Simulation summary

Task: estimate the r2SCAN result for a Si_C⁰ center in Ge5Si2C (space group Cm) (simulation box of 32 atoms).
Answer: N(E) within ~0.4 eV of E_F 0.033 states/eV per atom

Q: What does r2SCAN give for a H_i⁰ center in La8SiGe5 (space group I-4) (28-atom cell, chemical potentials of the pure elements)?
A: The formation energy is -0.1 eV.

Q: What does PET-OMat-S (machine-learned potential) give for Na substituting for In in Bi2Te3-type In2Te3 (space group R-3m) (1 in 14) (remark: doubtful: it includes the strain energy of another functional's geometry)?
A: The substitution energy E_sub is -0.2 eV.

Q: What does PBEsol give for SrAuP (space group P-6m2)?
A: The bulk modulus B is 73 GPa.

Task: estimate the mBEEF result for the (001) facet of K2SnBr4 (space group C2/m) (15.7 Å thin film).
Answer: E_vac − E_CBM 2.8 eV

Task: estimate the r2SCAN result for the (11-20) facet of SrMgGa4 (space group P-6m2) (6.6 Å thin film).
Answer: work function 3.4 eV

Task: estimate the LDA result for the (11-20) facet of Ba2Pd6SiAs (space group R-3m) (10.0 Å thin film) (remark: doubtful: it includes the strain energy of another functional's geometry).
Answer: E_surf 1.2 J m-2

Task: estimate the HISS result for Ru5Co7 (space group P-6m2).
Answer: N(E) within ~0.4 eV of E_F 0.444 states/eV per atom, electron spin polarization in an energy window around E_F -22.98 % and largest on-site spin moment 2.314 μB

Task: estimate the r2SCAN+rVV10 result for La2CoAlO6 (space group R-3).
Answer: directionally averaged hole effective mass (harmonic mean) 3.355 m0

Q: What does r2SCAN give for Hf3Zr3Ga2O2 (space group Cm)?
A: The mean interatomic distance between zirconium and its 2 nearest neighbouring atoms is 2.280 Å and the mean interatomic distance between hafnium and its 2 nearest neighbouring atoms is 2.305 Å.

Task: estimate the PBEsol result for Au substituting for Ag (next to 10 Ag) in ScAg5 (space group P4/mmm) (1 in 20).
Answer: substitution energy E_sub -0.2 eV

Q: What does WC give for Pd2CuSn4 (space group R-3m)?
A: The N(E) within ~0.2 eV of E_F is 0.377 states/eV per atom.

Task: estimate the PET-OMat-S (machine-learned potential) result for the (110) facet of Al2SiS (space group I-42d) (11.7 Å thin film).
Answer: E_surf 0.7 J m-2

Q: What does r2SCAN give for a (100) film of Sc2PdSi2 (about 13 Å thick (on the ordered crystal's own axes), with Mg for the outermost Sc)?
A: The work function is 4.1 eV.

Task: estimate the SOGGA result for a Sb_As center in YPdAs (space group P4/nmm) (1 out of 8).
Answer: N(E) within ~0.4 eV of E_F 0.200 states/eV per atom

Q: What does PBEsol give for HfNbZr2Ti4As4 (space group Amm2)?
A: The cell volume per atom is 17 Å³/atom.

Q: What does HSE06 give for a Va_Al⁰ center in SnAl2O4 (space group Ama2) (simulation box of 42 atoms)?
A: The calculated widest band gap in the vicinity of the Fermi level is 2.155 eV, the calculated occupied-unoccupied gap is 1.513 eV, the total magnetic moment per cell is 1 μB and the largest on-site spin moment is 0.179 μB.

Task: estimate the HSE06 result for the (10-10) facet of CoPt5 (space group P-62m) (4.1 Å thin film).
Answer: N(E) within ~0.2 eV of E_F 0.510 states/eV per atom, electron spin polarization in an energy window around E_F -22.68 % and largest on-site spin moment 2.594 μB

Task: estimate the PBEsol result for Ru4RhPt3 (space group P4mm).
Answer: N(E) within ~0.2 eV of E_F 1.104 states/eV per atom, Hill-averaged shear modulus G_H 164.5 GPa, VRH Young's modulus 419.8 GPa, elastic stiffness coefficient c11 580.9 GPa, elastic stiffness coefficient c12 137.3 GPa and elastic stiffness coefficient c13 224.1 GPa

Task: estimate the PBEsol result for a neutral Ba interstitial in Ba2BiNbO6 (space group R3) (30-atom cell).
Answer: calculated widest band gap in the vicinity of the Fermi level 1.958 eV and calculated occupied-unoccupied gap 0.096 eV
When Ba2BiNbO6 (double perovskite, R-3) is measured, the band gap is 2.8 eV (film, 300 K, UV-vis-NIR absorption).

Q: What does TASK give for the (110) surface of AgAsO3 (space group C2/m) (12.2 Å film)?
A: The E_vac − E_CBM is 4.4 eV.

Q: What does r2SCAN give for the (110) surface of Rh4PtGa5 (space group P4/mmm) (8.3 Å film)?
A: The work function is 4.8 eV.

Task: estimate the PBEsol result for a Sn_P center (site 2 of 2) in BaCoP2O7 (space group P-1) (1 out of 8).
Answer: calculated occupied-unoccupied gap 0.069 eV

Task: estimate the r2SCAN result for a Pd_Bi⁰ center in Pd9AgBi2 (space group P4/mmm) (simulation box of 24 atoms).
Answer: N(E) within ~0.4 eV of E_F 0.819 states/eV per atom